| formula | space group | measured | functional | E_f [eV per atom] |
|---|---|---|---|---|
| LiGaP2S6 | #149 | - | r2SCAN+rVV10 | -0.61 |
| Li3Zr4As5 | P-3m1 | - | r2SCAN | -1.09 |
| antifluorite Be2Si | - | - | PBE | 0.24 |
| InAlTe2 | #140 | - | r2SCAN | -0.47 |
| CaNiIr | Imma | - | r2SCAN | -0.40 |
| GdIrPt | #74 | - | r2SCAN | -0.96 |
| K2SO4 | P63mc | K2SO4 (Pnma): formation enthalpy -1434 kJ/mol (298 K) | HSE06 | -1.91 |
| Li2Mn(OH)6 | #159 | - | r2SCAN+rVV10 | -1.50 |
| MnWCl7 | P42/mmc | - | r2SCAN+rVV10 | -1.25 |
| Mn3F8 | #14 | - | r2SCAN+U+rVV10 | -2.79 |
| Mo3Te4 | #148 | - | r2SCAN | -0.30 |
| NaAlSiO4 | P-3 | NaAlSiO4 (nepheline, P63): formation enthalpy -2088 kJ/mol (298 K) | r2SCAN+U | -3.03 |
| Hg2ReF6 | #12 | - | r2SCAN | -1.87 |
| CsK2BO3 | #59 | - | r2SCAN | -2.09 |
| Y2MgSiO6 | #14 | - | r2SCAN | -3.46 |
| 2H-AuAlO2 | - | - | r2SCAN | -2.06 |
| nickel orthotellurate (Ni3TeO6) | #2 | Ni3TeO6 (R3): formation enthalpy -1265 kJ/mol, or -1.311 eV/atom (powder, 298 K, transpiration vapour pressure) | r2SCAN+U | -1.20 |
| Fe3Ir | #123 | - | r2SCAN | -0.16 |
| Cs3Fe4(PO4)4 | #1 | - | r2SCAN | -2.17 |
| akimotoite (MgSiO3) | R-3 | formation enthalpy -1509 kJ/mol (akimotoite, 298 K) | r2SCAN+U | -3.05 |
| MnTa3O6 | Immm | - | r2SCAN+U | -2.68 |
| SiB2O4F2 | I-42d | - | PBE | -2.63 |
| CuNiF5 | #5 | - | r2SCAN+U | -1.91 |
| Nb2MoB2 | #127 | - | r2SCAN | -0.72 |